First-principles data

crystal & symmetry & method & result & measured \\
\hline
CsCl-type LaAg & Pm$\bar{3}$m & GGA-PBE & net magnetization 0.0 μB per atom & - \\
rock-salt LuTe & Fm-3m & r2SCAN+rVV10 & atomic volume 27 Å^3/atom & volume 26.48 Å³/atom (diffraction) \\